Formula & Space group & System & Functional & Remark & Result & lab value \\
\hline
TaNbO5 & Pmm2 & neutral Ta-on-Nb antisite, 28 atoms/cell & DFT (PBE) & - & computed widest band gap in the vicinity of the Fermi level 2.138 eV; computed highest occupied to lowest unoccupied eigenvalue gap 2.138 eV & - \\
inverse perovskite potassium auride oxide & - & - & PW91 & - & cell volume per atom 29.7 Å³ per atom & volume 28.78 Å³/atom (diffraction) \\
ZrSnS4 & P2/m & sheet, 1 layer & PBE+D3(BJ) & - & computed band-gap energy 0.30 eV & - \\
Cu3Ti-type Cu3Sn & - & (100) surface, 8.5-Å-thick slab & DFT (r2SCAN) & - & density of electronic states g(E) within roughly 0.2 eV on either side of the Fermi level 0.314 states/eV per atom & - \\
Pt3CoSi4 & Cmc21 & - & DFT (PBE) & - & cell volume per atom 14.6 Å³ per atom & - \\
inverse perovskite Ca3SnO & - & - & DFT (PBEsol) & - & bulk elastic modulus 60 GPa & - \\
D019 yttrium trialuminide & - & neutral Al monovacancy, 24-atom supercell, Al-rich conditions & DFT-LDA & doubtful: it includes the strain energy of another functional's geometry & E_form 1.82 eV & - \\
PdPt3Ge2Si2 & Pm & - & DFT (PBEsol) & - & mean interatomic distance between platinum and its 10 nearest neighbouring atoms 2.701 Å; mean interatomic distance between palladium and its 10 nearest neighbouring atoms 2.691 Å & - \\
VNbO4 & I41md & (110) surface, 9.4-Å-thick slab & DFT (r2SCAN) & - & EA 5.23 eV & - \\
iron rhodium & - & (110)-oriented film, ~8 Å thick, outermost Fe replaced by Ti & DFT (PBEsol) & - & average nearest-neighbor distance 2.572 Å; height difference Δz between the highest and lowest atoms 6.620 Å; distance from a substituted site to the nearest host atom in the film 2.582 Å & - \\
TiGeSi & C2/c & neutral Ge-on-Ti antisite, 36 atoms/cell & DFT-LDA & - & density of electronic states g(E) within roughly 0.4 eV on either side of the Fermi level 0.424 states/eV per atom & - \\
MnZn & Pm-3m & (110) surface, 6.2 Å film & DFT-LDA & doubtful: it includes the strain energy of another functional's geometry & E_surf 1.99 J/m² & - \\